Simulation summary

* Rb₂UO₂I₄ (space group No. 12): r²SCAN+rVV10 hole effective mass along [010] 0.71 m₀, hole effective mass at 17° from [101] 1.1 m₀, hole effective mass at 18° from [101̄] 25 m₀
* Li2RaMnV2O8 (space group P-3): r²SCAN+U m_h (∥ ab) 11 m₀, hole effective mass along c 17 m₀
* orthorhombic cesium lead bromide (space group No. 62): r²SCAN+rVV10 hole effective mass along [010] 1.7 m₀, hole effective mass along c 2.2 m₀, hole eff. mass (a direction) 2.4 m₀; vs observed: hole mass 0.24 m_e (single crystal, angle-resolved photoelectron spectroscopy), hole mass 0.26 m_e (angle-resolved photoelectron spectroscopy)
* Sr₂Ga₂S₅ (space group No. 61): r2SCAN hole effective mass along c 0.58 m₀, hole eff. mass (a direction) 1.6 m₀, hole effective mass along [010] 4.9 m₀
* BaAgScS3 (space group Cmcm): r2SCAN hole eff. mass (a direction) 0.46 m₀, hole effective mass along c 1.1 m₀, hole effective mass along [010] 2.4 m₀
* Lu(SeO₃)Cl (space group No. 62): r2SCAN hole eff. mass (a direction) 2.2 m₀, hole effective mass along c 3.0 m₀, hole effective mass along [010] 7.8 m₀
* Gd4Si2O7S3 (space group I41/amd): r2SCAN m_h (∥ ab) 11 m₀, hole effective mass along c 4.7 m₀
* AgBiSnSe₃ (space group No. 11): r²SCAN+rVV10 hole effective mass along [010] 0.20 m₀, hole effective mass at 18° from [101̄] 0.90 m₀, hole effective mass at 13° from [101] 2.0 m₀
* Rb₂SiSe₃ (space group No. 12): r²SCAN+rVV10 hole effective mass along [010] 1.6 m₀, effective hole mass along a direction tilted 4° from the normal to the a–b plane 1.9 m₀, hole eff. mass (4° from a) 4.1 m₀
* C₁₀H₁₀BiBr₅N₂ (space group No. 2): r²SCAN+rVV10 hole eff. mass (14° from a) 7.3 m₀, effective hole mass along a direction tilted 13° from the normal to the a–b plane 24 m₀, effective mass of holes at 19° to the ac-plane normal 32 m₀
* TlMnCr₂O₈ (space group No. 12): r²SCAN+U hole effective mass m_h* at 6° from the (100) normal 5.6 m₀, hole effective mass along [010] 15 m₀, hole effective mass m_h* at 6° from [001] 36 m₀
* TbOI (space group No. 129): r²SCAN+rVV10 m_h (∥ ab) 0.52 m₀, hole effective mass along c 2.3 m₀
* KBe₄P₃ (space group No. 123): r2SCAN m_h (∥ ab) 0.28 m₀, hole effective mass along c 21 m₀
* Rb₃AcPu₂Te₆ (space group No. 12): r²SCAN+rVV10 hole eff. mass (6° from a) 0.24 m₀, hole effective mass along [010] 0.80 m₀, effective hole mass along a direction tilted 6° from the normal to the a–b plane 2.6 m₀
* Fr₅PuO₆ (space group No. 12): r²SCAN+rVV10 effective hole mass m_h parallel to [101] 1.6 m₀, hole effective mass along [010] 1.8 m₀, hole effective mass at 3° from [101̄] 3.7 m₀
* Rb3PaSe8 (space group I-42m): r²SCAN+rVV10 m_h (∥ ab) 1.4 m₀, hole effective mass along c 1.1 m₀
* Ag₂CdSnSe₃S (space group No. 8): r²SCAN+rVV10 hole eff. mass (4° from a) 0.27 m₀, effective hole mass along a direction tilted 4° from the normal to the a–b plane 0.86 m₀, hole effective mass along [010] 2.1 m₀
* Sr3Cu2Cd2As4 (space group P-3m1): r2SCAN m_h (∥ ab) 0.19 m₀, hole effective mass along c 3.5 m₀
* Ra(OH)₂·H₂O (space group No. 11): r2SCAN hole effective mass along [010] 6.7 m₀, hole eff. mass (19° from a) 15 m₀, effective hole mass along a direction tilted 19° from the normal to the a–b plane 34 m₀
* Mg₄SiTe₆ (space group No. 9): r²SCAN+rVV10 hole eff. mass (3° from a) 0.36 m₀, hole effective mass along [010] 0.81 m₀, effective hole mass along a direction tilted 3° from the normal to the a–b plane 3.2 m₀
* CaCrP₂O₇ (space group No. 2): r²SCAN+U hole effective mass at 21° from [11̄1] 31 m₀